MnVO4 in Imma; r2SCAN+DMFT at 600 K with no U on the anions, paramagnetic, at long wavelengths; long-wavelength refractive index from DMFT 2.72
(42-1) Fe<sub>5</sub>B<sub>2</sub> surface in C2/c; r2SCAN; work function 4.5 eV
ordered Hf<sub>1.5</sub>Zr<sub>0.5</sub>C in R-3m; r2SCAN; formation enthalpy -0.7 eV/atom
MgCoNi in Imma; phonons alone in PBEsol, with the spins held in order, at 300 K; ρ<sub>ph</sub>(300 K) 12.70 micro-ohm cm; electronic mean free path ℓ (300 K, phonon scattering only) 11.1 nm
Sc6ReO12 in R-3; r2SCAN; bulk modulus B<sub>0</sub> 179 GPa
La<sub>2</sub>MgIrO<sub>6</sub> in P2<sub>1</sub>/c; r2SCAN; D<sub>calc</sub> 7.88 g/cm^3; energy relative to competing phases -17 meV/atom; atomization energy per atom 6.15 eV/atom
LaSb<sub>3</sub>O<sub>9</sub> in Cmcm; HSE06; theoretical E<sub>gap</sub> 3.5 eV
perovskite SrBiO<sub>3</sub>; r2SCANh; average volume per atom 15 A^3/atom; vs lab value: volume 15.38 Å³/atom (diffraction)